Q: What does DFT (r2SCAN) give for monoclinic Ir₃Se₂Te₄ (space group C2/m) (under uniaxial strain of -1.5% in the [100] direction)?
A: The cell length a is 19.28 Å, the lattice parameter b is 3.952 Å, the unit-cell parameter c is 5.321 Å, the density ρ is 10.21 g/cc, the average nearest-neighbor distance ⟨d_NN⟩ is 2.568 Å and the shortest Te nearest-neighbour distance is 2.576 Å.

Q: What does DFT (r2SCAN) give for rhombohedral Co₄PtRh₃ (space group R3m) (external pressure of 5 GPa)?
A: The cell length a is 2.624 Å, the unit-cell parameter c is 50.36 Å, the density ρ is 12.27 g/cc, the average nearest-neighbor distance ⟨d_NN⟩ is 2.505 Å, the shortest Pt nearest-neighbour distance is 2.624 Å and the longest Pt–neighbour distance in the first coordination sphere is 2.814 Å.

Task: estimate the DFT (r2SCAN) result for tetragonal Co₇Ir (space group I4/mmm).
Answer: cell length a 4.001 Å, unit-cell parameter c 11.54 Å, density ρ 10.87 g/cc and average nearest-neighbor distance ⟨d_NN⟩ 2.441 Å

Q: What does DFT (PBEsol) give for monoclinic Co₂Cu₄Al (space group C2/m)?
A: The cell length a is 10.50 Å, the lattice parameter b is 2.589 Å, the unit-cell parameter c is 6.192 Å, the density ρ is 8.372 g/cc, the average nearest-neighbor distance ⟨d_NN⟩ is 2.440 Å and the cell angle beta (conventional cell) is 109.9 deg.

Task: estimate the DFT (r2SCAN) result for rhombohedral Pb₃Hg₂Se₂Te₃ (space group R3m).
Answer: cell length a 4.436 Å, unit-cell parameter c 53.53 Å, density ρ 8.540 g/cc and average nearest-neighbor distance ⟨d_NN⟩ 3.018 Å

Q: What does DFT (PBEsol) give for tetragonal RhNi₄ (space group I4/mmm)?
A: The cell length a is 2.533 Å, the unit-cell parameter c is 17.36 Å, the density ρ is 10.07 g/cc, the average nearest-neighbor distance ⟨d_NN⟩ is 2.463 Å, the shortest Ni nearest-neighbour distance is 2.437 Å and the longest Ni–neighbour distance in the first coordination sphere is 2.565 Å.

Task: estimate the DFT (r2SCAN) result for tetragonal Cu₂SiSe₄ (space group I-42m) (under biaxial strain of +0.8% in the (110) plane).
Answer: cell length a 5.436 Å, unit-cell parameter c 10.54 Å, density ρ 5.026 g/cc, average nearest-neighbor distance ⟨d_NN⟩ 2.315 Å, shortest Si nearest-neighbour distance 2.290 Å and longest Si–neighbour distance in the first coordination sphere 2.295 Å

Q: What does hybrid DFT (HSE06) give for tetragonal SnPtS₄ (space group P-4m2) (under uniaxial strain of +3% in the [001] direction)?
A: The cell length a is 7.160 Å, the unit-cell parameter c is 10.39 Å, the density ρ is 5.511 g/cc, the average nearest-neighbor distance ⟨d_NN⟩ is 2.438 Å, the shortest Pt nearest-neighbour distance is 2.380 Å and the longest Pt–neighbour distance in the first coordination sphere is 2.387 Å.

Task: estimate the DFT (PBEsol) result for monoclinic Sn₃GeTe₄ (space group P2/c).
Answer: cell length a 7.582 Å, lattice parameter b 8.731 Å, unit-cell parameter c 7.564 Å, density ρ 6.605 g/cc, average nearest-neighbor distance ⟨d_NN⟩ 3.036 Å and cell angle beta (conventional cell) 109.4 deg

Task: estimate the DFT (PBEsol) result for orthorhombic CoPd₂ (space group Pnma).
Answer: cell length a 5.337 Å, lattice parameter b 3.758 Å, unit-cell parameter c 8.000 Å, density ρ 11.25 g/cc and average nearest-neighbor distance ⟨d_NN⟩ 2.568 Å

In experiments on MgGeO3 (ilmenite, R-3), the density is 4.97 g/cm³.
Task: estimate the DFT (r2SCAN) result for orthorhombic perovskite magnesium metagermanate.
Answer: cell length a 5.131 Å, lattice parameter b 7.232 Å, unit-cell parameter c 4.942 Å, density ρ 5.249 g/cc and average nearest-neighbor distance ⟨d_NN⟩ 1.920 Å

Experiment gives C6H6BIO2 (P-1) a = 4.913, b = 7.259, c = 11.19 Å (single crystal, 193 K, single-crystal X-ray diffraction, on the paper's own axes).
Task: estimate the HSE06+D3 result for C6H6BIO2 (space group P-1) (at 1.5 GPa).
Answer: cell length a 4.745 Å, lattice parameter b 6.959 Å, unit-cell parameter c 10.56 Å, density ρ 2.381 g/cc, average nearest-neighbor distance ⟨d_NN⟩ 1.177 Å and shortest B nearest-neighbour distance 1.362 Å

Q: What does DFT (r2SCAN) give for monoclinic Ga₇AlAs₂Sb₆ (space group Pm)?
A: The cell length a is 8.536 Å, the lattice parameter b is 4.269 Å, the unit-cell parameter c is 12.00 Å, the density ρ is 5.297 g/cc, the average nearest-neighbor distance ⟨d_NN⟩ is 2.567 Å and the cell angle beta (conventional cell) is 90.03 deg.

Q: What does DFT (r2SCAN) give for In4Al2NAs5 (space group P3m1) (-2% biaxial strain in the (0001) plane)?
A: The cell length a is 4.005 Å, the unit-cell parameter c is 20.30 Å, the density ρ is 5.309 g/cc, the average nearest-neighbor distance ⟨d_NN⟩ is 2.391 Å, the shortest In nearest-neighbour distance is 2.377 Å and the longest In–neighbour distance in the first coordination sphere is 2.637 Å.

Task: estimate the DFT (r2SCAN) result for NiAgCuAl (space group Pmmm) (+2% biaxial strain in the (001) plane).
Answer: cell length a 3.588 Å, lattice parameter b 3.858 Å, unit-cell parameter c 3.861 Å, density ρ 7.987 g/cc, average nearest-neighbor distance ⟨d_NN⟩ 2.634 Å and shortest Ni nearest-neighbour distance 2.634 Å

Q: What does rVV10 give for trigonal VWS₃Se (space group P3m1)?
A: The cell length a is 3.252 Å, the unit-cell parameter c is 24.78 Å, the density ρ is 6.001 g/cc and the average nearest-neighbor distance ⟨d_NN⟩ is 2.435 Å.